Calculated properties

We ran LDA on BaSrTiSnO6 (space group F-43m) (-1.5% biaxial strain in the (001) plane) and found that its E(ε) − E(0) is 6.992 meV per atom and its average in-plane normal stress (+ tensile, − compressive) is -6.116 GPa.

In the lab, Te (P3121) shows a volume of 33.94 Å³/atom (diffraction). We ran PBE+D3 on trigonal Te (space group P3121) and found that its cell volume per atom is 33 Å³ per atom.

We ran r²SCAN on trigonal PbSnC2 (space group P3m1) (remark: without LO-TO splitting) and found that its highest phonon wavenumber at q = 0 (without LO–TO splitting) is 634 cm^-1.

When CsScCl4 (space group P42/nmc) (-2% biaxial strain in the (001) plane) is calculated with GGA-PBEsol, the lattice parameter a is 6.997 angstrom, the c is 8.835 angstrom, the D_calc is 2.455 g/cm^3, the average nearest-neighbour interatomic distance is 2.521 angstrom, the smallest first-neighbour distance of chlorine is 2.318 angstrom and the longest Cl bond length in the first coordination shell is 2.318 angstrom.

When Hf3VO8 (space group Amm2) (on the lattice of Hf3SnO8) is calculated with GGA-PBE, the total magnetic moment per atom is 0.1 Bohr magnetons per atom.

Measurements on unstrained GaP (zincblende, F-43m) find a static permittivity of 11.1 (300 K). When rhombohedral GaP (space group R-3m) (-0.75% biaxial strain in the (0001) plane) is calculated with GGA-PBEsol (remark: doubtful), the ε(0) is 14.

When BaFe2P2I2 (space group Immm) (+0.5% uniaxial strain along [100]) is calculated with GGA-PBEsol, the cell volume per atom is 26 Å³ per atom.

We ran PBEsol+U on rhombohedral CoNi2WO6 (space group R3) (at 8 GPa) and found that its total magnetic moment per atom is 0.3 Bohr magnetons per atom.

We ran GGA-PBEsol on tetragonal PbTiO2S (space group P4/mmm) and found that its lattice parameter a is 3.928 angstrom, its c is 4.897 angstrom, its D_calc is 7.013 g/cm^3, its average nearest-neighbour interatomic distance is 2.224 angstrom, its smallest first-neighbour distance of sulfur is 2.449 angstrom and its longest S bond length in the first coordination shell is 2.449 angstrom.

When LaPtBi (space group F-43m) (on the lattice of DyPtBi) is calculated with r²SCAN, the aggregate compressional wave velocity VP is 4.014 km/s, the aggregate shear-wave velocity VS is 1.963 km/s and the elastic Debye temperature θD is 223.8 K.

When tetragonal ordered In0.875Al0.125P (space group P-42m) is calculated with GGA-PBE, the CBM effective mass is 0.06 mₑ.

When monoclinic ordered KSn0.5Ge0.5Br3 (space group Pm) is calculated with r²SCAN, the D_calc is 3.533 g/cm^3, the average nearest-neighbour interatomic distance is 2.746 angstrom, the lattice parameter a is 6.014 angstrom, the lattice parameter b is 7.515 angstrom, the c is 8.138 angstrom and the lattice angle β of the conventional cell is 106.9 °.